Simulation summary

PET-OMat-S (machine-learned potential) run on Mg2Sb2Te5 (P-3m1, #164) (remark: doubtful: it includes the strain energy of another functional's geometry) finished: formation enthalpy = -0.42 eV per atom
PBEsol run on In3GaPAs3 (Pmm2), -1.5% uniaxial strain along [100] finished: unit-cell edge length a = 4.127 Å, lattice parameter b = 4.197 Å, cell length c = 11.98 Å, density = 5.362 g/cm^3, nearest-neighbor distance averaged over all atoms = 2.538 Å, shortest center-to-vertex distance in the Ga coordination polyhedron = 2.476 Å
PBE run on Mg2GeSiN4 (Pc, #7), -0.75% axial strain in the [001] direction finished: volume = 11.4 Å3/atom
PBEsol run on orthorhombic PtSi (Pnma) finished: formation enthalpy = -0.74 eV per atom [expt.: formation enthalpy -120 kJ/mol (298.15 K)]
PBE+rVV10L run on ReO3-type WO3, (110) in-plane biaxial strain of -0.8% finished: lowest zone-center optical phonon frequency (negative if imaginary) = -274.9 cm⁻¹
r2SCAN run on Ba2TiRuO6 (P4/mmm) finished: electronic density of states near the Fermi level (within about 0.2 eV) = 0.138 states/eV per atom, electron spin polarization in an energy window around E_F = -75.23 %, largest single-site spin moment (m_max) = 1.392 μ_B
PBE run on Sn4Cu3Au (P2/m, #10), (001) in-plane biaxial strain of +1.6% (remark: doubtful) finished: strain-induced change in total energy = 2.155 meV per atom
PET-OMat-S (machine-learned potential) run on Ni4CoFe5 (C2/m, #12) finished: volume = 11.2 Å3/atom
PBEsol run on CoFe2Mn2 (Cm, #8) (remark: doubtful) finished: net magnetic moment μ = 0.30 μB/atom
PBE run on TiSnPb2O6 (P2_1/c, #14) finished: hole effective mass (harmonic mean over directions) = 0.713 mₑ
SevenNet-l3i5 (machine-learned potential) run on MnVZrSc (Pmmm, #47) (remark: not the ground state) finished: formation enthalpy = 0.09 eV per atom
PBEsol run on Pb5SiC2 (P3m1, #156), +1.5% biaxial (0001) strain at constant perpendicular cell length finished: nearest-neighbor distance averaged over all atoms = 2.510 Å, shortest center-to-vertex distance in the C coordination polyhedron = 1.438 Å, longest C bond length in the first coordination shell = 1.438 Å
r2SCAN run on HfZr3Se8 (R-3m) finished: volume = 22.4 Å3/atom
PBEsol run on Zr2SnHfBa4O12 (P4/mmm, #123) finished: volume = 14.5 Å3/atom
r2SCAN run on anduoite (RuAs2), at 8 GPa (remark: without LO-TO splitting) finished: highest-frequency Γ mode without LO–TO splitting = 321 cm⁻¹
LDA (VWN) run on W4NbTa (F-43m, #216) finished: calculated bandgap = 0.00 eV
PBE run on Ir2TiZn (Fm-3m, #225) finished: volume = 14.4 Å3/atom
MACE-MPA-0+D3(BJ) (machine-learned potential) run on TaLaPb2O6 (C2/m, #12) finished: volume = 15.5 Å3/atom
rev-vdW-DF2 run on Mn2Sb2Te5 (P-3m1, #164), magnetic ordering: ferromagnetic finished: calculated bandgap = 0.00 eV
LDA run on HfO2 (P4_2/nmc, #137), at 9 GPa finished: unit-cell edge length a = 3.492 Å, cell length c = 4.992 Å, density = 11.48 g/cm^3, nearest-neighbor distance averaged over all atoms = 2.049 Å, shortest center-to-vertex distance in the O coordination polyhedron = 2.049 Å, longest O bond length in the first coordination shell = 2.496 Å [expt.: HfO2 (phase not stated) at ambient pressure: density 10 g/cm³]
Tersoff (force field) run on SiGe (P1, #1) finished: lowest zone-center optical phonon frequency (negative if imaginary) = 86.57 cm⁻¹
PBE run on Sn2PbSrO6 (I-42m, #121), -1.5% axial strain in the [110] direction finished: volume = 13.8 Å3/atom
r2SCAN run on Mn3Li2AsO8 (C2/m, #12) finished: net magnetic moment μ = 0.29 μB/atom
LDA run on In2GaSb3 (P3m1) finished: θ_D from elastic constants = 217.4 K
bond-order (force field) run on cubic CdSe (F-43m, #216), -3% axial strain in the [001] direction (remark: without LO-TO splitting) finished: highest-frequency Γ mode without LO–TO splitting = 230 cm⁻¹ [expt.: unstrained CdSe (zincblende, F-43m): zone-centre TO phonon 169 cm⁻¹ (300 K)]
LDA run on rock-salt AgF (Fm-3m, #225), +2.4% axial strain in the [001] direction (remark: doubtful) finished: electronic density of states near the Fermi level (within about 0.2 eV) = 0.235 states/eV per atom
HSE06 run on La5YO9 (R3) finished: calculated bandgap = 5.41 eV
PBE run on V2Fe2CrSi3 (Ibam, #72) finished: volume = 12.1 Å3/atom
PBEsol run on RhCu (P-6m2) (remark: doubtful) finished: net magnetic moment μ = 0.12 μB/atom
r2SCAN run on Sb2STe2, sheet, +2.4% biaxial strain in its plane finished: strain-induced change in total energy = 4.780 meV per atom, avg. in-plane σ_2D (tension > 0) = 1.016 N/m
PBE+D3(BJ) run on Al2SeS (P-6m2) finished: lowest zone-center optical phonon frequency (negative if imaginary) = 25.33 cm⁻¹
PBEsol run on Ga5AlN6 (P3m1), +1.6% biaxial strain in the (0001) plane finished: calculated bandgap = 2.01 eV